ordered Cd0.5Zn0.5Se0.25Te0.75 (Cm, no. 8), keeping the Mg2Zn2SeTe3 lattice | DFT-LDA | computed minimum direct band gap: 0.418 eV
ScInSb2S6 (R3m), -1.5% biaxial strain in the (0001) plane | r²SCAN | computed minimum direct band gap: 1.056 eV
KBa2AsO5 (Immm) | GW (G0W0 from HSE06) | computed minimum direct band gap: 4.633 eV
Cd2SnO4 (Pbam), -2.4% biaxial strain in the (100) plane | DD-r2SCANH | computed minimum direct band gap: 3.005 eV
Mg3ZnO4 (R-3m), +0.8% uniaxial strain along [1-100] | HSE | computed minimum direct band gap: 5.173 eV
magnesium germanium nitride (I-42d, no. 122) | DD-PBE0 | computed minimum direct band gap: 4.213 eV; vs observed: MgGeN2 (Pna21): band gap = 4.28 eV (film, optical transmittance)
ordered Sb2S1.5Se0.5Te (R3m, no. 160), sheared by +3.6% between the [11-20] and [1-100] axes | HSE06+D3(BJ) | computed minimum direct band gap: 0.414 eV
Cs2Rb2BeAsP (R3m, no. 160) | HSE | computed minimum direct band gap: 1.656 eV
YGaAl3N5 (Imm2, no. 44) | LDA+SOC | computed minimum direct band gap: 2.073 eV
zincblende magnesium selenide, under biaxial strain of +2.4% in the (111) plane | HSE | computed minimum direct band gap: 3.329 eV; vs observed: unstrained MgSe (zinc blende, F-43m): band gap = 4.05 eV (300 K)
Li2BaTe2 (P-3m1, no. 164) | PBE0 | computed minimum direct band gap: 3.750 eV
InHHfF6 (P1, no. 1) | r²SCAN | computed minimum direct band gap: 4.663 eV
M-type LuTaO4 (C2/c) | HSE | computed minimum direct band gap: 5.897 eV
BeZnS2 (P3m1, no. 156) | PBEsol0 | computed minimum direct band gap: 5.028 eV
RaPbSeO6 (P312) | mTASK | computed minimum direct band gap: 2.803 eV
ordered In0.25Al0.75P0.5Sb0.5 (Cm, no. 8), under biaxial strain of -2% in the (001) plane | HSE | computed minimum direct band gap: 1.626 eV | E_strained − E_unstrained: 7.861 meV/atom | direction-averaged in-plane stress σip (positive for tension): -2.486 GPa
Mg2SnSiP4 (I-4) | TM | computed minimum direct band gap: 1.684 eV
Ba4N2HI (R-3m, no. 166), keeping the Ba4N2HBr lattice | DSH | computed minimum direct band gap: 2.640 eV
magnesium sulphate (Pmn21, no. 31), keeping the CdSO4 lattice | r2SCANh | computed minimum direct band gap: 6.824 eV
ordered Ga1.5Al0.5NP (Cmm2, no. 35) | MGGAC | computed minimum direct band gap: 0.317 eV
Rb2NaRhI4Br2 (C2/m, no. 12), at a pressure of 1 GPa | GGA-PBEsol | computed minimum direct band gap: 1.248 eV
MgCu2SnSe4 (I-4, no. 82), sheared by +1.5% between the [110] and [001] axes | B3LYP | computed minimum direct band gap: 1.238 eV
stannic oxide (I-4, no. 82) | LMBJ | computed minimum direct band gap: 4.780 eV; vs observed: SnO2 (P42/mnm): band gap = 3.5 eV (approximate)
SrLaAuS3 (Cmcm), on the lattice of SrYAuS3 | HSE | computed minimum direct band gap: 2.473 eV
CdBe3Te4 (R3m, no. 160) | revM06 | computed minimum direct band gap: 4.054 eV
Na3Sr3AsSb2 (P-62m) | HSE | computed minimum direct band gap: 1.607 eV
Au3NbSeTe3 (R3m) | HSE | computed minimum direct band gap: 1.916 eV
ordered Ga0.4Al0.6N (R3m, no. 160), under biaxial strain of -2.4% in the (0001) plane | GGA-PBEsol | computed minimum direct band gap: 2.933 eV; vs observed: Ga0.4Al0.6N (alloy, wurtzite, P63mc): band gap = 4.72 eV (film, 295 K, optical transmission)
ordered Mg0.5Cd0.5Al2O4 (F-43m, no. 216) | HISS | computed minimum direct band gap: 6.458 eV
rutile germanium oxide, under biaxial strain of +2% in the (110) plane | HSE | computed minimum direct band gap: 3.141 eV; vs observed: unstrained GeO2 (rutile, P42/mnm): band gap = 4.68 eV (10 K, optical absorption)
Li3H3N2 (Pm, no. 6) | DFT-LDA | computed minimum direct band gap: 1.977 eV
alpha-rhombohedral boron, under uniaxial strain of +0.75% in the [11-20] direction | r2SCAN0 | computed minimum direct band gap: 3.270 eV; vs observed: B (amorphous): smallest direct gap = 2.08 eV (298 K, onset of direct absorption, tentative assignment, 0.37 um film, optical absorption)